First-principles data

trigonal LaAgOSe (space group P3m1, No. 156); MACE-MPA-0 (machine-learned potential) (remark: doubtful); V/N 24.0 Å³ per atom
rhombohedral InGa2AlO6 (space group R3, No. 146); HSE06@PBE; calculated band gap Eg 4.33 eV
WMo3S8 (space group Imm2), -1% uniaxial strain along [001]; GFN1-xTB (tight binding) (remark: doubtful: it relaxed to a cell whose proportions differ from the given one's by over 8%); elastic strain energy 0.849 meV atom⁻¹; uniaxial normal stress (compression negative) -1.560 GPa
TiCoPt2Al2 (space group Amm2); DFT-r2SCAN (remark: doubtful: it includes the strain energy of another functional's geometry); ΔHf -0.77 eV per atom
monoclinic Co3NiSi8 (space group C2/m, No. 12), -1% biaxial strain in the (001) plane; DFT-PBEsol; V/N 12.4 Å³ per atom
Sb8Te3Se9 (space group Pm), -1% uniaxial strain along [010]; PET-OMat-S+D3(BJ) (machine-learned potential); V/N 27.7 Å³ per atom
tetragonal SmPd2Ga2 (space group I4/mmm, No. 139), -0.8% uniaxial strain along [100]; DFT-r2SCAN; calculated band gap Eg 0.00 eV
Nb4TaN5 (space group I4/mmm); MACE-MPA-0 (machine-learned potential); lowest q = 0 optical phonon frequency ν_opt (minus sign if imaginary) 17.11 1/cm
rhombohedral Ru4GeSi3 (space group R3, No. 146); PET-OMat-S (machine-learned potential); compression modulus 187 GPa
ScIrSi3 (space group I4mm), +4.5% uniaxial strain along [110]; r²SCAN+rVV10; density of states N(E) averaged over approximately EF ± 0.2 eV 0.288 states/eV per atom
cubic CoSbS (space group P213, No. 198), -0.5% uniaxial strain along [001]; DFT (LDA); calculated min. direct gap 0.691 eV; vs experiment: unstrained CoSbS (Pbca): band gap 0.69 eV (polycrystal, Arrhenius slope of the intrinsic resistivity above 700 K)
HfTi2VO8 (space group Pm), +0.8% uniaxial strain along [100]; PET-OMat-S+D3(BJ) (machine-learned potential); V/N 11.0 Å³ per atom
rhombohedral Bi2Se3 (space group R-3m, No. 166); GFN1-xTB (tight binding); compression modulus 45 GPa; vs experiment: bulk modulus 53 GPa (rhombohedral tetradymite, 300 K, high-pressure powder XRD)
trigonal ZnSiN2 (space group P3m1, No. 156); DFT-PBE (remark: without LO-TO splitting); top zone-centre optical mode 986 1/cm
InS, sheet, +0.75% uniaxial strain in its plane, at right angles to a shortest lattice vector; HSE06@PBE; CBM depth below vacuum 4.48 eV
cubic ZnIn2S4 (space group Fd-3m); DFT-PBEsol; V/N 21.1 Å³ per atom; vs experiment: volume 21.21 Å³/atom (diffraction)